DFT results

formula; symmetry; system; method; result; experimental value
SnGeO4; Pmn2_1; -; PBE; direction-averaged hole mass mh (harmonic mean) 1.517 m₀; -
MgZn3S4; Pmm2; under biaxial strain of +3% in the (001) plane, other dimensions fixed; HSE06@PBE; computed Eg^dir 3.029 eV; Zn0.75Mg0.25S (alloy, P63mc): band gap = 3.95 eV (film, 300 K, optical transmission)
Mo2SeTe3; Pm; -; r²SCAN+D3(BJ); V/N 25 Å3/atom; -
BeLa2Sb2S; P-6m2; -; r²SCAN+rVV10; heat of formation -0.8 eV per atom; -
ZrTiIr4; F-43m; P = 20 GPa; PBEsol; "lattice constant a 7.127 angstrom; crystallographic density Dx 16.66 g/cm3; ⟨dNN⟩ 2.661 angstrom; smallest first-neighbour distance of iridium 2.515 angstrom; longest Ir bond length in the first coordination shell 2.525 angstrom; volume strain εV -6.126 %"; -
HgI2; -; sheet; PBEsol; valence band maximum below the vacuum level 6.2 eV; -
Sc2Mg; P6_3/mmc; using the Sc2Al cell parameters; SCAN; density of electronic states g(E) within roughly 0.2 eV on either side of the Fermi level 1.183 states/eV per atom; -
NbP; I41md; +1% biaxial strain in the (001) plane; PBE; lowest zone-center optical phonon frequency (negative if imaginary) 177.0 cm⁻¹; -